Computed values

LiPS3 (space group C2/m) / r2SCAN / theoretical smallest direct gap 2.417 eV
Ge2Si3C5 (space group Cm) / PBE / theoretical smallest direct gap 2.143 eV
ordered Hg0.5Zn0.5S0.5Te0.5 (space group P3m1), +0.75% isotropic strain within the (0001) plane / HSE06 / theoretical smallest direct gap 0.595 eV
CsCdBr3 (space group P63/mmc), +1% uniaxial strain along [0001] / r2SCAN / theoretical smallest direct gap 3.391 eV; vs experiment: unstrained CsCdBr3 (P63/mmc): optical gap 4.1 eV (experimental value quoted from earlier work)
α-quartz SiO2 (space group P3221) / PBE0@PBE / theoretical smallest direct gap 8.745 eV; vs experiment: SiO2 (P42/mnm): optical gap 8.75 eV (single crystal, 290 K, optical absorption threshold)
ordered Sn0.2Ge0.8Te (space group Cm), +2.4% biaxial strain parallel to (001), zero out-of-plane strain / HSE06@PBE (remark: doubtful: the step to a band edge, which was taken from another method's bands, may not hold here) / theoretical smallest direct gap 0.910 eV
BN, 2D sheet / PBEsol / theoretical smallest direct gap 4.645 eV
PbGe3SSe3 (space group R3m) / PBEsol / theoretical smallest direct gap 0.475 eV
ordered K0.5Na0.5Cl (space group P-3m1), -0.75% isotropic strain within the (0001) plane / GW (G₀W₀@PBE) / theoretical smallest direct gap 7.817 eV
PbTiO3 (space group Amm2), +2% isotropic strain within the (001) plane / GW (G₀W₀@PBE) / theoretical smallest direct gap 4.206 eV
MgCd2S3 (space group P63mc) / HSE06@PBE / theoretical smallest direct gap 2.496 eV
MgSnN2 (space group P3m1) / HSE06 / theoretical smallest direct gap 0.634 eV; vs experiment: MgSnN2 (alloy, Fm-3m): band gap 2.3 eV
ordered Sn0.125Ge0.125Si0.75 (space group P-42m) / HSE06@PBE / theoretical smallest direct gap 0.664 eV
SrTiO3 (space group P4mm) / HSE06 / theoretical smallest direct gap 3.776 eV; vs experiment: SrTiO3 (Pm-3m): smallest direct gap 3.85 eV (spectroscopic ellipsometry at room temperature)
Y2Sc2InN5 (space group C2/m) / r2SCAN / theoretical smallest direct gap 1.607 eV
Ga2AlAs3 (space group I-4m2) / HSE06@PBE / theoretical smallest direct gap 1.625 eV
Al2AsBi (space group P3m1) / HSE06 (remark: doubtful: the step to a band edge, which was taken from another method's bands, may not hold here) / theoretical smallest direct gap 0.248 eV
defect chalcopyrite CdIn2Te4 (space group I-4) / PBEsol / theoretical smallest direct gap 0.781 eV; vs experiment: smallest direct gap 1.25 eV (293 K, unpolarized, optical absorption)
SbSBr (space group Pnma) / HSE06@PBE / theoretical smallest direct gap 2.544 eV; vs experiment: band gap 2.2 eV
ordered In0.5Ga0.5P (space group P-4m2), cell parameters taken from InGaAs2 / revPBE+D3(BJ) / theoretical smallest direct gap 0.404 eV; vs experiment: unstrained In0.5Ga0.5P (alloy, F-43m): band gap 1.9 eV (295 K)
ordered Cd0.5Zn0.5Te (space group P3m1) / mBJ / theoretical smallest direct gap 1.868 eV
ordered Mg0.5Zn0.5O (space group P-3m1) / WC / theoretical smallest direct gap 1.944 eV; vs experiment: Mg0.5Zn0.5O (alloy, P63mc): band gap 4.5 eV (film)
ordered Ga0.875Al0.125P (space group P-4m2), cell parameters taken from Ga7AlAs8 / PBE+D3 / theoretical smallest direct gap 1.028 eV
ZrS2 (space group P63mc) / PBE+D3(BJ) / theoretical smallest direct gap 1.447 eV
HfSnS4 (space group P-3m1), P = 2 GPa / GW (G₀W₀@LDA) / theoretical smallest direct gap 2.436 eV
ordered In0.5GaAl0.5O3 (space group R3) / HSE06@PBE / theoretical smallest direct gap 4.051 eV
H2CdGeO4 (space group Pm), -1% biaxial strain in the (001) plane / PBE+D3(BJ) / theoretical smallest direct gap 1.495 eV
HfWO5 (space group Pmn21), +2% isotropic strain within the (100) plane / PW91 / theoretical smallest direct gap 1.028 eV
Ga6AlSb7 (space group Imm2), P = 1.5 GPa / LAK / theoretical smallest direct gap 0.583 eV
La2ZnHfO6 (space group Fm-3m) / PBE+U / theoretical smallest direct gap 2.432 eV
TaVO5 (space group I4mm) / r2SCAN / theoretical smallest direct gap 0.441 eV
AlBNAs (space group P-6m2) / PBE+D3(BJ) / theoretical smallest direct gap 0.835 eV